FeO(OH) (Cm) was studied in r2SCAN+U+rVV10, where its cell volume per atom equals 10.1 Å3/atom. In the lab, FeO(OH) (Cmc21) shows a volume of 9.32 Å³/atom (diffraction).
orthorhombic Sc$_2$Ge$_5$ (Imma) was studied in r2SCAN meta-GGA, where its cell volume per atom equals 20.7 Å3/atom.
monoclinic BaB$_3$C$_2$N (C2) was studied in SCAN, where its cell volume per atom equals 13.3 Å3/atom.
monoclinic Bi$_2$Ni$_2$O$_5$ (C2/m) was studied in r2SCAN+U+rVV10, where its cell volume per atom equals 13.6 Å3/atom.
monoclinic V$_3$O$_4$ (C2/c) was studied in r2SCAN+U, where its cell volume per atom equals 10.6 Å3/atom.
RuWO6 (P-1) was studied in r2SCAN+rVV10, where its cell volume per atom equals 11.5 Å3/atom.
monoclinic Sr$_3$RhO$_5$ (C2/c) was studied in r2SCAN meta-GGA, where its cell volume per atom equals 14.4 Å3/atom.
triclinic Sn$_2$NbSiS$_6$ (P$\bar{1}$) was studied in r2SCAN+rVV10, where its cell volume per atom equals 23.2 Å3/atom.